Computed values

compound & space group & system & functional & remark & result & experiment \\
\hline
intermetallic GaBi & P2/m & - & DFT (PBEsol) & doubtful & density of states within about 0.4 eV of the Fermi level 0.451 states/eV per atom & - \\
Ag₃SnSe₃ (silver tin selenide) & R-3 & - & r2SCAN meta-GGA & - & lattice constant a 7.308 Å; lattice constant c 21.60 Å & - \\
Mo2RuCu & P4mm & (110) surface, 6.7 Å film & HSE06 hybrid DFT & doubtful: it includes the strain energy of another functional's geometry & surface energy 2.4 J/m2 & - \\
Al4Zr2TiO12 & R-3 & - & HSE06 hybrid DFT & - & computed band gap 4.7 eV & - \\
pilsenite (Bi₄Te₃) & R-3m & - & HSE06 hybrid DFT & - & computed gap between filled and empty levels 0.037 eV & - \\
intermetallic Hf₃Co & Cmcm & neutral point defect V_Co, 24-atom cell & r2SCAN meta-GGA & - & mean outward shift of the defect site's first shell of neighbours -0.039 Å; largest shift of a host atom 0.071 Å & - \\
intermetallic Mn₄Co₃Ni(110) slab & P4/mmm & 6.0 Å film & HSE06 hybrid DFT & - & work function 4.0 eV & - \\
IrAsTe & Pmn2₁ & - & M08-HX & - & computed widest gap near the Fermi level 2.794 eV; computed gap between filled and empty levels 2.794 eV & - \\
intermetallic TiNb₅Mo₆ & Immm & neutral point defect Nb_Mo (next to 6 Nb and 2 Ti), 24-atom cell, from the pure elements & r2SCAN meta-GGA & - & formation energy 0.3 eV & - \\
Hf3Zr3FeSe2 & P31m & - & DFT (PBEsol) & - & volume 18 Å³/atom & - \\
Cd₃SbClI₂ & Pm & - & r2SCAN+D4 & - & computed widest gap near the Fermi level 1.006 eV; computed gap between filled and empty levels 1.006 eV & - \\
GaAl₄PSb₄ & Imm2 & - & r2SCAN meta-GGA & - & hole mass (harmonic mean over directions) 0.309 m_e & - \\
Ba₂La₄Sb₃O₂ & I4/mmm & - & DFT (PBEsol) & - & density of states within about 0.4 eV of the Fermi level 0.425 states/eV per atom; shear modulus (Hill average) 28.90 GPa; Young's modulus (Hill average) 73.80 GPa; elastic constant C11 103.5 GPa; elastic constant C12 48.16 GPa; elastic constant C13 28.22 GPa & - \\
MgCd2ZnS4 & R3m & (11-20) surface, 6.0 Å film & r2SCAN meta-GGA & - & ionization energy 6.2 eV & - \\
CaPdMnGe2 & I-4m2 & (100) surface, 6.2 Å film & HSE06 hybrid DFT & - & work function 3.8 eV & - \\
PdTe₂ (palladium telluride) & Pnma & point defect Br_Te (site 2 of 2), 1 in 16 & PET-OMAD-S (machine-learned potential) & - & substitution energy 0.2 eV & - \\
intermetallic PtNi₂Ga(100) slab & I-4m2 & 5.6 Å film & r2SCAN meta-GGA & - & computed band gap 0.0 eV & - \\
intermetallic TiPd₂(001) slab & I4/mmm & 8.6 Å film & r2SCAN+SOC & - & surface energy 1.8 J/m2 & - \\
SrCa₅Ni₃Si₉ (strontium calcium nickel silicide) & Amm2 & - & DFT (PBEsol) & - & volume 19 Å³/atom & - \\
Be₂SnGeP₄(100) slab & I-4 & 13.2 Å film & vdW-DF2 & doubtful: it includes the strain energy of another functional's geometry & surface energy 0.9 J/m2 & - \\
NiAl6 & R-3 & - & WC & - & density of states within about 0.4 eV of the Fermi level 0.393 states/eV per atom & - \\
Y₂CdSe₄ (yttrium cadmium selenide) & I4₁/amd & point defect Bi_Se, 1 in 16 & HSE06 hybrid DFT & doubtful & net spin moment of the cell 1 μB; largest spin moment on one atom 0.366 μB & - \\
WMoSe₂Te₂ & - & neutral point defect V_Te in a sheet, 36-atom cell, from the pure elements & DFT-LDA & doubtful: it includes the strain energy of another functional's geometry & formation energy 2.6 eV & - \\
Hf₄CN₃ & C2/m & neutral point defect V_Hf (site 4 of 4), 48-atom cell & r2SCAN meta-GGA & - & density of states within about 0.4 eV of the Fermi level 0.225 states/eV per atom & - \\
L12 TaCo3 & Pm-3m & Pb substituting for Ta, 1 in 8 & DFT (PBEsol) & - & substitution energy 3.2 eV & - \\
intermetallic Ti₃MoPt(001) slab & Cmcm & 8.8 Å film & DFT-LDA & - & work function 4.2 eV & - \\
LiCO₂ & P2₁/c & point defect Si_C, 25% Si & DFT (PBEsol) & doubtful & lattice constant a 3.742 Å; lattice constant b 4.987 Å; lattice constant c 10.08 Å; change in volume per atom 1.951 % & - \\
PtS (platinum sulfide) & P4₂/mmc & point defect Rh_Pt, 1 in 16 & r2SCAN meta-GGA & - & computed widest gap near the Fermi level 0.340 eV; computed gap between filled and empty levels 0.340 eV & undoped PtS (P42/mmc): band gap 1.4 eV (powder, diffuse reflectance) \\
B2 GdAl(110) slab & Pm-3m & 7.6 Å film & r2SCAN meta-GGA & - & work function 3.6 eV & - \\
AgCuAl6 & Fm-3m & neutral Al-on-Cu antisite, 32-atom cell, from the pure elements & r2SCAN meta-GGA & doubtful & formation energy 0.0 eV & - \\
intermetallic WPd₄(001) slab & I4/m & 7.6 Å film & r2SCAN meta-GGA & - & surface energy 2.3 J/m2 & - \\
intermetallic Ba₁₁Sr₃ & C2/m & point defect Ca_Sr (12-fold site), 1 in 6 & DFT (PBEsol) & - & density of states within about 0.4 eV of the Fermi level 1.719 states/eV per atom & - \\